Relaxed structures from a DFT study of interstitial Fe in NbO2 (I41/a)

They can include metastable forms and reference structures, such as a clean host or a free molecule. Learned potentials proposed many of the starting structures, and made any amorphous part.

A periodic cell (1 Fe, 32 Nb and 64 O atoms, charge +1, net moment 3 μB), relaxed in DD-RSH-CAM with forces of up to 0.15 eV/Å left:
97
Lattice="-6.8629 -6.8629 -2.9952 -6.8629 6.8629 -2.9952 0 0 -11.981" pbc="T T T"
Nb -11.866 -1.685 -16.648
O -12.051 0.222 -16.451
O -7.055 -5.102 -14.999
O -10.553 -1.637 -14.987
Nb -8.668 -1.371 -14.984
O -10.197 1.629 -15.009
O -6.999 1.775 -14.861
Nb -8.675 1.461 -13.7
Nb -8.564 -4.944 -13.629
Nb -5.165 -1.586 -13.65
O -8.785 3.558 -13.576
O -12.037 0.299 -13.514
O -4.944 3.076 -13.489
O -5.171 -3.59 -13.412
O -8.592 -3.034 -13.447
O -5.129 0.316 -13.445
Fe -6.857 3.384 -13.413
Nb -12.026 -1.596 -13.325
O -8.59 -0.45 -13.262
Nb -5.317 -5.112 -12.121
O -6.484 4.966 -12.077
O -7.235 -5.118 -11.974
O -10.517 -1.747 -11.999
O -6.57 -1.745 -11.992
O -3.834 -1.68 -11.959
O -9.977 1.646 -11.975
O -3.176 1.687 -12.04
O -7.146 1.786 -12.037
Nb -1.961 -1.7 -11.874
Nb -11.894 1.69 -11.785
Nb -5.166 1.671 -11.78
Nb -8.457 -1.786 -11.714
O -5.156 -3.784 -10.482
O -8.559 -0.346 -10.492
O -1.742 -0.155 -10.499
O -5.174 0.168 -10.482
O -5.121 3.215 -10.512
O -8.602 3.804 -10.494
O -8.593 -3.173 -10.425
O -12.028 0.166 -10.415
Nb -5.219 -1.881 -10.296
Nb -8.595 1.953 -10.336
Nb -1.701 -1.661 -9.242
Nb -4.995 1.706 -9.135
O -7.002 -5.203 -9.024
O -6.718 -1.754 -9.003
O -3.7 -1.759 -8.987
O -10.677 -1.729 -9.011
O -7.09 1.734 -8.978
O -3.112 1.733 -8.961
O -6.706 5.178 -9.018
O -10.063 1.722 -8.941
Nb -8.774 -1.718 -8.822
Nb -5.189 -1.583 -7.652
O -1.697 -0.358 -7.669
Nb -5.177 4.995 -7.671
Nb -8.557 1.922 -7.636
O -8.591 -3.267 -7.533
O -8.568 -0.189 -7.497
O -12.008 0.323 -7.452
O -5.188 0.318 -7.493
O -5.193 3.097 -7.491
O -5.135 -3.636 -7.441
O -8.581 3.851 -7.444
Nb -11.992 -1.58 -7.329
Nb -1.727 1.561 -7.253
Nb -8.383 -1.735 -6.254
Nb -5.275 -5.158 -6.149
O -7.176 -5.144 -5.97
O -6.501 -1.761 -5.968
O -10.423 -1.745 -6.011
O -3.724 -1.647 -6.006
Nb -1.851 -1.36 -5.968
O -3.316 1.695 -6.031
O -9.963 1.757 -5.957
O -7.215 1.757 -5.984
O -6.536 5.106 -5.976
Nb -5.278 1.721 -5.812
Nb -11.853 1.763 -5.823
Nb -8.423 5.091 -5.718
O -8.572 -0.373 -4.698
Nb -1.711 1.546 -4.705
O -5.183 0.162 -4.552
O -5.122 -3.764 -4.502
O -8.565 -3.051 -4.49
O -5.13 3.219 -4.465
Nb -8.537 -4.917 -4.354
O -8.574 3.681 -4.421
Nb -5.119 -1.85 -4.311
O -1.697 -0.404 -4.266
Nb -8.574 1.557 -4.266
Nb -4.929 1.66 -3.177
O -6.684 -1.683 -3.017
O -3.614 -1.731 -2.973
O -3.05 1.658 -2.978
O -6.607 5.004 -2.91
O -1.629 -0.321 -1.476

A periodic cell (1 Fe, 32 Nb and 64 O atoms), relaxed in DD-RSH-CAM with forces of up to 0.20 eV/Å left:
97
Lattice="-6.8629 -6.8629 -2.9952 -6.8629 6.8629 -2.9952 0 0 -11.981" pbc="T T T"
O -12.012 0.182 -16.445
O -7.08 -5.144 -15.017
O -10.622 -1.702 -14.964
O -10.134 1.705 -15.027
O -7.086 1.741 -14.977
O -6.716 5.162 -14.884
Nb -8.718 -1.691 -14.703
Nb -8.625 1.913 -13.75
Nb -5.124 -1.575 -13.732
Nb -5.184 4.972 -13.583
O -5.003 -3.689 -13.539
O -5.203 0.324 -13.453
O -12.003 0.352 -13.493
O -8.669 3.801 -13.532
O -8.573 -3.204 -13.404
O -8.492 -0.149 -13.394
O -5.175 3.079 -13.447
Nb -12.019 -1.571 -13.321
O -6.424 -2.073 -12.28
Nb -5.326 -5.151 -12.165
Nb -1.831 -1.692 -12.179
O -7.294 1.979 -12.203
O -7.221 -5.101 -11.988
O -10.458 -1.718 -12
Nb -8.4 -1.65 -12.025
O -3.787 -1.692 -12.037
O -9.928 1.672 -11.983
O -3.292 1.717 -11.957
O -6.567 5.156 -11.935
Nb -11.897 1.705 -11.836
Nb -5.365 1.677 -11.751
Nb -5.279 -1.886 -10.653
Nb -1.756 1.619 -10.624
Nb -8.424 1.673 -10.613
O -1.762 -0.282 -10.462
O -5.193 3.233 -10.503
O -5.221 -3.828 -10.435
O -8.478 -3.039 -10.43
O -11.917 0.187 -10.41
O -8.502 3.601 -10.406
Nb -8.582 -5.014 -10.293
O -8.675 -0.346 -10.311
O -4.951 0.145 -10.332
Fe -6.807 -0.041 -10.01
O -3.765 -1.808 -9.193
Nb -5.024 1.755 -9.107
O -9.9 1.736 -8.969
O -3.127 1.821 -8.983
O -6.658 5.219 -8.987
O -7.052 -5.158 -8.945
O -10.608 -1.794 -8.894
O -6.434 -1.651 -8.923
Nb -1.728 -1.688 -8.799
O -7.195 1.55 -8.843
Nb -8.75 -1.779 -8.742
Nb -5.14 5.033 -7.678
Nb -4.779 -1.587 -7.551
O -1.722 -0.074 -7.569
O -5.041 -3.636 -7.47
O -11.993 0.307 -7.522
O -5.054 0.314 -7.462
Nb -8.693 1.875 -7.535
O -5.186 3.116 -7.469
O -8.544 3.748 -7.527
O -8.558 -0.261 -7.427
O -8.547 -3.279 -7.342
Nb -12.03 -1.604 -7.262
Nb -1.832 -1.661 -6.228
Nb -5.311 -5.16 -6.149
Nb -8.391 -1.734 -6.089
O -9.952 1.675 -6.051
O -7.163 -5.153 -6.001
O -6.478 -1.728 -6.018
O -7.219 1.716 -6.022
O -3.271 1.78 -6.013
O -6.535 5.163 -6.021
O -10.518 -1.732 -5.94
O -3.802 -1.716 -5.864
Nb -11.985 1.67 -5.821
Nb -5.278 1.711 -5.795
Nb -8.426 5.169 -5.843
Nb -1.74 1.587 -4.663
O -5.131 -3.817 -4.503
O -8.583 -0.341 -4.475
O -1.747 -0.302 -4.48
O -5.179 0.194 -4.496
O -5.216 3.245 -4.511
O -8.599 3.638 -4.539
O -8.592 -3.1 -4.449
Nb -8.585 1.556 -4.37
Nb -8.648 -4.999 -4.295
Nb -5.172 -1.897 -4.346
O -3.617 -1.758 -3.102
Nb -5.035 1.717 -3.141
O -6.69 -1.731 -3.036
O -3.149 1.719 -2.959
O -1.723 -0.159 -1.569

A periodic cell (1 Fe, 32 Nb and 64 O atoms, net moment 2 μB), relaxed in DD-RSH-CAM with forces of up to 0.13 eV/Å left:
97
Lattice="-6.8629 -6.8629 -2.9952 -6.8629 6.8629 -2.9952 0 0 -11.981" pbc="T T T"
O -12.043 0.187 -16.497
O -7.054 -5.125 -15.043
O -10.643 -1.67 -15.025
O -10.102 1.713 -14.959
O -7.059 1.719 -14.941
O -6.712 5.108 -14.887
Nb -8.748 -1.686 -14.798
Nb -5.177 -1.567 -13.671
Nb -8.585 1.862 -13.649
Nb -5.175 4.988 -13.603
O -8.593 -3.215 -13.475
O -12.002 0.328 -13.51
O -5.154 0.341 -13.475
O -5.153 3.074 -13.497
O -8.627 3.749 -13.476
O -5.143 -3.617 -13.447
O -8.584 -0.179 -13.426
Nb -12.027 -1.574 -13.335
Nb -5.291 -5.182 -12.179
Nb -8.499 -1.708 -12.15
Nb -1.814 -1.723 -12.199
O -7.183 -5.101 -12.009
O -6.552 -1.71 -12.032
O -3.747 -1.682 -12.039
O -9.974 1.655 -11.981
O -7.208 1.722 -11.967
O -3.239 1.713 -12.026
O -6.555 5.153 -11.961
O -10.49 -1.685 -11.918
Nb -11.867 1.649 -11.79
Nb -5.305 1.724 -11.845
Nb -1.695 1.578 -10.679
Nb -5.133 -2.017 -10.588
O -5.106 3.289 -10.628
O -5.143 -3.873 -10.473
O -8.544 -3.074 -10.491
O -1.725 -0.298 -10.527
O -8.613 3.63 -10.479
O -8.457 -0.431 -10.359
O -12.007 0.153 -10.393
O -5.236 0.258 -10.442
Nb -8.544 -5.04 -10.295
Nb -8.646 1.688 -10.291
O -3.714 -1.681 -9.185
Nb -4.902 1.85 -9.183
O -7.026 -5.146 -8.987
Fe -6.847 -0.041 -9.026
O -3.044 1.796 -8.996
O -6.689 5.18 -9.031
O -6.347 -1.877 -8.92
O -10.683 -1.759 -8.923
O -10.148 1.697 -8.896
O -6.981 1.905 -8.942
Nb -8.86 -1.862 -8.839
Nb -1.701 -1.685 -8.803
Nb -5.203 5.019 -7.695
O -8.44 -0.282 -7.594
O -1.684 -0.078 -7.605
O -5.123 0.285 -7.584
Nb -8.602 1.924 -7.642
O -8.601 3.811 -7.555
O -5.025 -3.65 -7.476
Nb -4.75 -1.639 -7.506
O -12.055 0.303 -7.482
O -5.11 3.123 -7.456
O -8.554 -3.292 -7.373
Nb -12.064 -1.584 -7.276
Nb -1.865 -1.643 -6.229
Nb -5.292 -5.163 -6.14
Nb -8.389 -1.732 -6.141
O -6.484 -1.731 -6.05
O -7.201 -5.157 -5.973
O -10.519 -1.717 -5.989
O -9.975 1.69 -6.033
O -7.198 1.696 -6.04
O -3.256 1.707 -6.043
O -6.558 5.134 -6.012
Nb -8.449 5.155 -5.868
O -3.81 -1.697 -5.811
Nb -11.877 1.723 -5.826
Nb -5.284 1.712 -5.83
Nb -1.718 1.583 -4.671
O -8.595 3.604 -4.578
O -5.18 -3.77 -4.503
O -8.588 -3.078 -4.505
O -8.587 -0.323 -4.548
O -1.733 -0.311 -4.477
O -5.19 0.186 -4.533
O -5.201 3.231 -4.531
Nb -8.587 -4.997 -4.344
Nb -5.196 -1.872 -4.288
Nb -8.578 1.581 -4.322
Nb -5.017 1.702 -3.186
O -6.729 -1.679 -3.01
O -3.661 -1.721 -3.023
O -3.127 1.706 -2.988
O -1.715 -0.195 -1.549

A periodic cell (1 Fe, 32 Nb and 64 O atoms), relaxed in DD-RSH-CAM with forces of up to 0.15 eV/Å left:
97
Lattice="-6.8629 -6.8629 -2.9952 -6.8629 6.8629 -2.9952 0 0 -11.981" pbc="T T T"
O -12.084 0.187 -16.489
Nb -8.62 5.1 -15.213
O -7.264 -5.081 -14.973
O -10.621 -1.646 -15.026
O -10.1 1.728 -14.956
O -7.025 1.746 -14.935
Nb -8.729 -1.664 -14.802
Nb -5.181 -1.601 -13.695
Nb -5.12 5.001 -13.654
O -8.692 -3.216 -13.554
Nb -8.569 1.864 -13.644
O -12.007 0.315 -13.499
O -5.16 0.303 -13.488
O -5.094 3.093 -13.465
O -8.592 3.775 -13.462
O -5.169 -3.633 -13.438
O -8.545 -0.174 -13.427
Nb -12.005 -1.607 -13.302
Nb -5.246 -5.195 -12.159
Nb -8.482 -1.7 -12.118
O -3.087 1.48 -12.062
O -7.218 -5.153 -11.967
O -6.571 -1.802 -12.02
O -3.748 -1.664 -11.954
O -9.938 1.689 -12.002
O -7.191 1.754 -11.961
O -6.53 5.153 -12.001
O -10.492 -1.742 -11.921
Nb -5.286 1.731 -11.863
Nb -11.849 1.682 -11.796
Nb -8.405 5.163 -11.831
Fe -3.481 -0.067 -10.789
O -1.612 -0.317 -10.596
O -5.366 0.126 -10.602
O -5.108 3.262 -10.575
O -5.173 -3.834 -10.5
O -8.569 -0.348 -10.472
O -8.611 3.651 -10.531
O -8.489 -3.038 -10.423
O -12.021 0.175 -10.426
Nb -5.271 -1.965 -10.34
Nb -8.576 1.597 -10.322
Nb -1.865 1.683 -10.305
Nb -8.537 -4.978 -10.191
O -3.638 -1.469 -9.228
Nb -4.97 1.688 -9.215
O -10.66 -1.719 -8.978
O -6.683 -1.72 -8.968
O -7.014 1.746 -9.034
O -6.683 5.127 -8.979
O -7.003 -5.169 -8.925
O -10.091 1.722 -8.908
Nb -8.758 -1.716 -8.814
O -3.011 1.977 -8.736
Nb -5.126 -1.583 -7.689
Nb -8.508 1.846 -7.676
Nb -5.177 4.978 -7.665
O -5.132 -3.622 -7.46
O -8.543 -3.231 -7.451
O -8.546 -0.189 -7.472
O -1.7 -0.161 -7.527
O -12.066 0.327 -7.464
O -5.117 0.334 -7.545
O -5.154 3.085 -7.492
O -8.576 3.787 -7.545
Nb -12.01 -1.591 -7.333
Nb -5.16 -5.156 -6.161
Nb -8.433 -1.7 -6.168
Nb -1.87 -1.686 -6.191
O -10.477 -1.702 -5.977
O -6.506 -1.707 -6.031
O -3.781 -1.713 -6.007
O -9.991 1.708 -5.98
O -7.177 1.707 -6.01
O -3.218 1.703 -5.973
O -6.523 5.129 -5.999
O -7.207 -5.159 -5.911
Nb -5.26 1.71 -5.853
Nb -8.435 5.125 -5.89
Nb -11.85 1.724 -5.844
Nb -1.705 1.582 -4.601
O -8.593 3.591 -4.603
O -5.192 -3.788 -4.488
O -8.619 -3.1 -4.486
O -1.7 -0.358 -4.508
O -8.569 -0.313 -4.523
O -5.16 0.182 -4.538
O -5.149 3.233 -4.54
Nb -8.47 -4.998 -4.438
Nb -5.159 -1.857 -4.358
Nb -8.555 1.584 -4.315
Nb -5.016 1.7 -3.195
O -6.697 -1.723 -3.07
O -3.645 -1.743 -3.039
O -3.088 1.715 -2.953
O -6.66 5.06 -2.966
O -1.694 -0.246 -1.56

A periodic cell (1 Fe, 32 Nb and 64 O atoms, net moment 4 μB), relaxed in DD-RSH-CAM with forces of up to 0.22 eV/Å left:
97
Lattice="-6.8629 -6.8629 -2.9952 -6.8629 6.8629 -2.9952 0 0 -11.981" pbc="T T T"
O -12.007 0.173 -16.471
O -10.597 -1.69 -15.002
O -10.08 1.727 -14.922
O -7.033 1.735 -14.919
Nb -8.719 -1.659 -14.805
Nb -8.356 -5.101 -13.653
Nb -5.153 -1.578 -13.663
Nb -5.121 4.993 -13.652
Nb -8.558 1.874 -13.619
O -11.996 0.308 -13.514
O -5.123 3.098 -13.471
O -8.6 3.783 -13.453
O -5.095 -3.598 -13.42
O -8.549 -3.192 -13.437
O -8.566 -0.158 -13.424
O -5.138 0.322 -13.444
Nb -12.006 -1.597 -13.291
Nb -5.223 -5.176 -12.171
Nb -1.763 -1.749 -12.202
Nb -8.463 -1.663 -12.11
O -7.152 -5.11 -11.958
O -6.551 -1.758 -11.981
O -3.108 1.589 -11.954
O -9.981 1.695 -11.998
O -6.511 5.142 -11.994
O -10.487 -1.724 -11.938
O -3.74 -1.626 -11.907
O -7.272 1.722 -11.942
Nb -11.873 1.673 -11.805
Nb -5.317 1.745 -11.827
Nb -8.383 5.137 -11.81
Fe -3.474 0.067 -10.619
O -5.135 3.281 -10.59
O -5.135 -3.827 -10.486
O -8.608 -3.11 -10.525
O -1.54 -0.317 -10.544
O -8.639 3.656 -10.488
O -8.599 -0.376 -10.432
O -5.426 0.13 -10.431
O -12.031 0.163 -10.436
Nb -8.59 -5.028 -10.342
Nb -5.26 -1.968 -10.317
Nb -8.638 1.595 -10.297
Nb -5.124 1.756 -9.153
O -7.06 -5.156 -9.055
O -3.655 -1.573 -9.101
O -3.073 1.623 -9.138
O -10.661 -1.755 -8.989
O -6.72 -1.826 -8.973
O -7.065 1.803 -9.001
O -6.686 5.157 -8.98
O -10.16 1.723 -8.892
Nb -8.761 -1.757 -8.823
Nb -5.166 -1.578 -7.663
Nb -8.594 1.848 -7.669
Nb -5.169 4.999 -7.672
O -1.711 -0.183 -7.567
O -5.144 -3.63 -7.488
O -8.558 -0.231 -7.52
O -12.003 0.298 -7.487
O -5.18 0.328 -7.529
O -5.143 3.089 -7.476
O -8.582 3.828 -7.541
O -8.59 -3.273 -7.421
Nb -11.999 -1.578 -7.334
Nb -5.252 -5.152 -6.172
Nb -8.437 -1.717 -6.177
Nb -1.878 -1.682 -6.165
O -3.251 1.695 -6.054
O -7.206 -5.154 -5.995
O -10.471 -1.733 -5.966
O -6.523 -1.722 -5.998
O -3.793 -1.692 -6.022
O -9.953 1.705 -6.014
O -7.194 1.715 -6.013
O -6.52 5.132 -5.995
Nb -8.427 5.141 -5.867
Nb -11.844 1.725 -5.816
Nb -5.293 1.706 -5.825
Nb -1.714 1.593 -4.701
O -8.597 3.598 -4.585
O -5.134 -3.748 -4.51
O -8.585 -3.087 -4.473
O -8.574 -0.313 -4.512
O -1.722 -0.321 -4.484
O -5.156 0.184 -4.535
O -5.145 3.221 -4.523
Nb -8.53 -4.984 -4.4
Nb -5.148 -1.861 -4.328
Nb -8.558 1.586 -4.321
O -6.967 -5.129 -3.161
Nb -5.002 1.7 -3.173
O -6.676 -1.708 -3.032
O -3.629 -1.705 -3.025
O -3.093 1.705 -2.977
O -6.655 5.067 -2.97
O -1.694 -0.221 -1.518

A periodic cell (1 Fe, 32 Nb and 64 O atoms, charge +3, net moment 5 μB), relaxed in DD-RSH-CAM with forces of up to 0.17 eV/Å left:
97
Lattice="-6.8629 -6.8629 -2.9952 -6.8629 6.8629 -2.9952 0 0 -11.981" pbc="T T T"
Nb -11.816 -1.459 -16.468
O -12.042 0.388 -16.484
O -7.143 -5.067 -14.976
O -10.608 -1.621 -14.996
Nb -8.584 -1.379 -14.98
O -10.21 1.585 -15.038
Nb -8.57 5.136 -14.878
O -7.011 1.829 -14.824
Nb -5.154 -1.892 -13.655
Nb -8.678 1.445 -13.674
O -8.853 3.552 -13.568
Nb -8.56 -4.94 -13.517
O -12.059 0.205 -13.479
O -5.125 0.203 -13.485
O -4.938 3.112 -13.476
Fe -6.878 3.498 -13.474
O -8.574 -3.052 -13.431
O -5.203 -3.864 -13.283
O -8.594 -0.474 -13.256
Nb -5.141 1.558 -12.124
O -7.227 1.817 -12.086
O -6.501 5.022 -12.142
O -7.234 -5.177 -11.987
O -10.454 -1.788 -11.997
O -6.527 -1.759 -11.958
O -3.752 -1.722 -12.013
O -9.996 1.628 -12.008
O -3.037 1.686 -12.04
Nb -11.918 1.682 -11.806
Nb -5.293 -5.193 -11.707
Nb -8.483 -1.772 -11.671
O -5.1 3.031 -10.691
O -5.153 -3.765 -10.495
Nb -5.021 -1.593 -10.539
O -8.548 -0.309 -10.475
O -1.777 -0.217 -10.466
O -12.022 0.141 -10.488
O -5.103 0.31 -10.524
O -8.66 3.798 -10.521
O -8.586 -3.179 -10.399
Nb -8.613 1.918 -10.399
Nb -5.162 4.959 -10.265
O -6.485 -1.707 -9.179
Nb -1.788 -1.714 -9.215
O -7.03 -5.223 -9.057
O -7.068 1.802 -9.078
O -3.887 -1.72 -9.018
O -10.087 1.744 -8.974
O -3.164 1.804 -9.01
Nb -5.067 2.019 -8.954
O -6.755 5.16 -9.028
O -10.592 -1.687 -8.943
Nb -8.417 -1.711 -8.763
Nb -11.909 -1.555 -7.656
O -1.791 -0.391 -7.669
Nb -8.57 1.881 -7.662
Nb -5.175 4.964 -7.744
O -5.223 -3.641 -7.49
O -8.567 -3.3 -7.515
Nb -5.442 -1.547 -7.451
O -8.578 -0.1 -7.476
O -5.277 0.325 -7.541
O -8.565 3.834 -7.453
O -12.011 0.358 -7.442
O -5.172 3.046 -7.292
Nb -1.771 1.536 -7.247
Nb -8.392 -1.723 -6.257
Nb -5.246 -5.189 -6.211
O -7.184 -5.178 -5.97
O -10.676 -1.639 -6.018
O -3.802 -1.628 -5.994
Nb -1.881 -1.403 -5.969
O -3.349 1.634 -6.008
O -7.213 1.733 -5.962
O -10.018 1.835 -5.947
O -6.482 5.122 -5.921
O -6.487 -1.734 -5.796
Nb -5.308 1.691 -5.705
Nb -8.508 5.095 -5.731
O -5.143 -3.832 -4.655
O -8.644 -0.376 -4.693
Nb -1.723 1.54 -4.709
O -8.581 -3.066 -4.523
Nb -8.516 -4.93 -4.45
O -5.173 0.163 -4.395
O -5.115 3.234 -4.416
O -8.498 3.667 -4.415
O -1.688 -0.423 -4.276
Nb -8.584 1.56 -4.26
Nb -5.111 -1.878 -4.224
Nb -4.949 1.698 -3.114
Nb -5.007 -4.848 -2.998
O -6.718 -1.69 -2.986
O -3.023 1.652 -2.95
O -3.543 -1.789 -2.939
O -6.477 5.109 -2.873
O -1.606 -0.317 -1.478

A periodic cell (32 Nb and 64 O atoms), relaxed in HSE06 with forces of up to 0.15 eV/Å left:
96
Lattice="-6.8629 -6.8629 -2.9952 -6.8629 6.8629 -2.9952 0 0 -11.981" pbc="T T T"
O -12.037 0.172 -16.439
O -7.066 -5.131 -15.009
O -10.58 -1.652 -14.978
Nb -8.71 -1.36 -14.976
O -10.176 1.708 -14.93
O -6.986 1.669 -14.914
Nb -5.146 -1.578 -13.65
Nb -8.59 1.545 -13.69
Nb -5.121 5.003 -13.667
Nb -8.564 -4.937 -13.627
O -5.175 -3.612 -13.453
O -11.998 0.322 -13.485
O -8.566 3.683 -13.514
O -8.569 -3.037 -13.449
O -5.116 0.322 -13.448
O -5.114 3.101 -13.449
Nb -11.998 -1.572 -13.296
O -8.58 -0.398 -13.256
Nb -8.406 5.107 -12.242
Nb -5.286 -5.148 -12.149
Nb -1.888 -1.718 -12.113
O -7.224 -5.144 -11.964
O -10.48 -1.747 -11.978
O -6.544 -1.739 -12.001
O -3.783 -1.722 -11.958
O -9.952 1.716 -11.981
O -7.204 1.727 -11.987
O -3.205 1.72 -11.986
O -6.528 5.116 -11.961
Nb -11.882 1.718 -11.791
Nb -5.297 1.709 -11.824
Nb -8.428 -1.759 -11.707
O -5.166 -3.769 -10.485
O -8.549 -0.298 -10.48
O -1.678 -0.299 -10.48
O -5.165 0.179 -10.526
O -5.139 3.246 -10.529
O -8.572 3.823 -10.511
O -8.569 -3.185 -10.44
O -12.004 0.181 -10.431
Nb -5.15 -1.871 -10.308
Nb -8.59 1.916 -10.332
Nb -5.01 1.708 -9.173
O -6.997 -5.203 -9.022
O -10.652 -1.722 -9.009
O -6.682 -1.731 -9.016
O -3.614 -1.748 -8.991
O -10.078 1.722 -8.964
O -7.08 1.719 -8.972
O -3.106 1.718 -8.994
O -6.69 5.199 -8.996
Nb -8.752 -1.715 -8.841
Nb -5.14 -1.581 -7.681
O -1.731 -0.403 -7.713
Nb -5.159 4.999 -7.652
Nb -8.575 1.933 -7.639
O -8.583 -3.262 -7.535
O -8.574 -0.208 -7.491
O -12.01 0.324 -7.495
O -5.173 0.323 -7.509
O -5.196 3.095 -7.513
O -8.582 3.84 -7.51
O -5.133 -3.613 -7.43
Nb -12.016 -1.587 -7.31
Nb -1.725 1.54 -7.275
Nb -8.406 -1.743 -6.235
Nb -5.309 -5.152 -6.146
O -3.325 1.712 -6.061
O -7.209 -5.131 -5.994
O -10.469 -1.742 -5.987
O -6.513 -1.736 -5.99
O -3.729 -1.653 -5.999
Nb -1.853 -1.371 -5.993
O -9.972 1.732 -5.989
O -7.223 1.73 -6.003
O -6.533 5.133 -5.992
Nb -11.867 1.706 -5.812
Nb -5.296 1.718 -5.829
Nb -8.431 5.128 -5.739
O -8.585 -0.38 -4.691
Nb -1.736 1.55 -4.731
O -5.141 -3.763 -4.503
O -8.576 -3.027 -4.481
O -5.151 0.177 -4.539
O -5.165 3.254 -4.534
O -8.577 3.605 -4.439
Nb -8.584 -4.929 -4.338
Nb -5.14 -1.852 -4.316
O -1.729 -0.384 -4.299
Nb -8.579 1.555 -4.257
Nb -5.009 1.718 -3.177
O -6.687 -1.67 -3.003
O -3.619 -1.748 -3.009
O -3.095 1.726 -2.982
O -6.671 5.131 -2.957
O -1.696 -0.207 -1.485

A periodic cell (32 Nb and 64 O atoms), relaxed in DD-RSH-CAM with forces of up to 0.18 eV/Å left:
96
Lattice="-6.8629 -6.8629 -2.9952 -6.8629 6.8629 -2.9952 0 0 -11.981" pbc="T T T"
O -12.037 0.19 -16.435
O -7.076 -5.12 -15.01
O -10.576 -1.641 -14.977
Nb -8.712 -1.361 -14.976
O -10.172 1.713 -14.928
O -6.997 1.674 -14.914
Nb -8.588 1.56 -13.684
Nb -5.125 5.017 -13.666
Nb -8.565 -4.937 -13.622
Nb -5.153 -1.573 -13.647
O -12 0.324 -13.484
O -8.568 3.701 -13.515
O -5.177 -3.608 -13.445
O -8.572 -3.038 -13.441
O -5.122 0.324 -13.444
O -5.119 3.116 -13.448
Nb -12.001 -1.568 -13.293
O -8.584 -0.391 -13.265
Nb -8.411 5.117 -12.241
Nb -5.284 -5.138 -12.143
Nb -1.885 -1.703 -12.117
O -7.22 -5.135 -11.964
O -10.493 -1.736 -11.974
O -6.553 -1.729 -11.996
O -3.78 -1.712 -11.958
O -9.961 1.721 -11.976
O -7.201 1.731 -11.982
O -3.199 1.73 -11.989
O -6.536 5.13 -11.961
Nb -11.89 1.726 -11.791
Nb -5.297 1.72 -11.824
Nb -8.434 -1.75 -11.719
O -5.166 -3.755 -10.482
O -8.553 -0.301 -10.485
O -1.683 -0.296 -10.476
O -5.167 0.194 -10.526
O -5.143 3.251 -10.531
O -8.576 3.831 -10.518
O -8.572 -3.166 -10.444
O -12.009 0.196 -10.425
Nb -5.152 -1.858 -10.308
Nb -8.592 1.928 -10.332
Nb -5.016 1.72 -9.169
O -7.006 -5.196 -9.02
O -10.651 -1.714 -9.006
O -6.678 -1.721 -9.014
O -3.624 -1.733 -8.988
O -10.073 1.732 -8.962
O -7.09 1.729 -8.971
O -3.116 1.727 -8.995
O -6.689 5.206 -8.993
Nb -8.754 -1.706 -8.839
Nb -5.148 -1.575 -7.676
O -1.735 -0.395 -7.705
Nb -8.576 1.942 -7.637
Nb -5.167 5.012 -7.648
O -8.586 -3.247 -7.535
O -8.579 -0.202 -7.491
O -12.012 0.33 -7.492
O -5.173 0.328 -7.51
O -5.196 3.109 -7.511
O -8.585 3.84 -7.505
O -5.134 -3.609 -7.428
Nb -12.02 -1.578 -7.312
Nb -1.725 1.554 -7.278
Nb -8.413 -1.731 -6.234
Nb -5.307 -5.141 -6.142
O -3.32 1.716 -6.059
O -7.202 -5.122 -5.991
O -10.478 -1.733 -5.985
O -6.525 -1.727 -5.991
O -3.727 -1.644 -5.997
Nb -1.854 -1.367 -5.991
O -9.982 1.74 -5.988
O -7.218 1.736 -6.003
O -6.542 5.142 -5.986
Nb -11.871 1.718 -5.813
Nb -5.293 1.728 -5.828
Nb -8.437 5.134 -5.743
O -8.589 -0.374 -4.683
Nb -1.737 1.567 -4.719
O -5.144 -3.748 -4.502
O -8.578 -3.024 -4.479
O -5.157 0.189 -4.543
O -5.168 3.258 -4.534
O -8.58 3.618 -4.44
Nb -8.586 -4.921 -4.342
Nb -5.144 -1.839 -4.318
O -1.732 -0.378 -4.306
Nb -8.583 1.569 -4.262
Nb -5.018 1.726 -3.174
O -6.684 -1.662 -3.001
O -3.629 -1.736 -3.009
O -3.108 1.734 -2.98
O -6.667 5.143 -2.957
O -1.698 -0.204 -1.492
